Simulation summary

defect chalcopyrite ZnGa2S4 (I-4)
functional: Boltzmann equation in r2SCAN
relative coherence contribution to the lattice thermal conductivity at 300 K (BTE, r2SCAN): 0.45 %
lattice thermal conductivity anisotropy ratio κ_max/κ_min at 300 K (BTE, r2SCAN): 1.34
minimum over directions of the lattice thermal conductivity κl at 300 K from r2SCAN Boltzmann transport: 13.70 W/m-K
mean relative phonon linewidth at 300 K (BTE, r2SCAN): 0.85 %
isotropic average of the lattice thermal conductivity at 300 K at the r2SCAN level: 15.2 W/m-K

IrFe5Si2 (#115)
functional: r2SCAN+DMFT at 600 K with a fixed double counting
relative change in resistivity for a tenfold reduction in the assumed scattering rate: 4 %
thermoelectric power factor S²σ of the paramagnetic phase at 600 K from DMFT: 2.7 μW/(cm K²)
κel (DMFT, PM phase, T = 600 K): 8.5 W/m-K

GaInAg2Te4 (#82)
functional: r2SCAN+rVV10
density: 5.95 g/cm^3
ΔE vs. competing phases: 2 meV per atom
cohesive energy of the solid: 3.07 eV atom⁻¹

Hf4TiN4 (I4/m)
functional: r²SCAN
formation energy: -1.71 eV atom⁻¹

monoclinic ferric arsenate
functional: HSE06
calculated Eg^dir: 4.17 eV

PtLi2(30-31) surface (#191)
functional: r²SCAN
work function: 2.93 eV

Pd12Mn3Ta (#139)
functional: r²SCAN
shear modulus G: 63 GPa
Young's modulus E: 167 GPa

Ac2PtSe (R-3m)
functional: r2SCAN+rVV10
density: 9.62 g/cm^3
ΔE vs. competing phases: 1 meV per atom
cohesive energy of the solid: 5.82 eV atom⁻¹
total density of states (TDOS) at EF: 0.29 per eV per atom

Sc5O2 (#15)
functional: Meep, on r2SCAN
wire-grid PER at 365 nm: 18.3 dB
transmittance of the wire-grid polariser at a wavelength of 365 nm: 64 %

HfSrN2 (#129)
functional: r²SCAN
magnetic moment: 0.00 μ_B/atom

Er3B5O12 (#53)
functional: r²SCAN
formation energy: -3.21 eV atom⁻¹

Hf2Te (P63/mmc), (20-21) surface
functional: r2SCAN+rVV10
γ_surf: 1.49 J/m^2

Sc5Se6 (#12)
functional: r²SCAN
ρph(300 K) along the most conductive axis: 31.78 μΩ·cm

Tl2AuLa (#139)
functional: r2SCAN, harmonic
min ω_opt(Γ) (r2SCAN, < 0 if imaginary): 34 cm⁻¹
r2SCAN frequency of the highest-lying Γ phonon before the LO-TO correction: 114 cm⁻¹
lowest cell-doubling phonon frequency (r2SCAN, negative if imaginary): 11 cm⁻¹
phonon ω_min (r2SCAN, negative if imaginary, else 0): 0 cm⁻¹
upper limit of the r2SCAN phonon spectrum: 118 cm⁻¹
first moment of the normalized r2SCAN phonon density of states: 65 cm⁻¹

Mn2CoSn3 (Cmmm)
functional: r²SCAN
formation energy: -0.03 eV atom⁻¹

Bi5Se5S2 (C2/m)
functional: r2SCAN, with independent particles
193 nm k value of the film: 1.63
film RI at 193 nm: 0.94
thickness giving an optical density (OD) of 3 at a wavelength of 193 nm: 70 nm

antiperovskite InLa3O (#221)
functional: r²SCAN
volume per atom: 26.3 Å3/atom

Sr3Al2O6 (C2/c)
functional: HSE06
static k value: 12.5

chalcopyrite MgGeSb2
functional: r2SCAN+rVV10
B0: 46 GPa

rocksalt zinc selenide
functional: r²SCAN
current spin polarization (I_maj − I_min)/(I_maj + I_min): 0.00 %
ħω_p (minimum over directions): 2.40 eV
ħω_p (largest principal component): 2.40 eV
ρ × λ: 43.2 10⁻¹⁶ Ω m²
best-axis resistivity scaling figure of merit ρ0 × λ: 43.2 10⁻¹⁶ Ω m²
ρ × λ (worst-case axis): 43.2 10⁻¹⁶ Ω m²

zinc tungstate (ZnWO4) (#13)
functional: r2SCAN+rVV10
formation energy: -2.18 eV atom⁻¹
experiment: formation enthalpy = -1231 kJ/mol (298 K, Kubaschewski's thermochemical tables)

monoclinic Cu2SiS3
functional: r2SCANh, of the electrons alone, at long wavelengths
birefringence: 0.049
optical refractive index: 2.639

In3CuSe5 (#20)
functional: r²SCAN
density: 5.44 g/cm^3
ΔE vs. competing phases: 7 meV per atom
cohesive energy of the solid: 3.27 eV atom⁻¹

Ni5Cs6F16 (#64)
functional: r²SCAN
B0: 35 GPa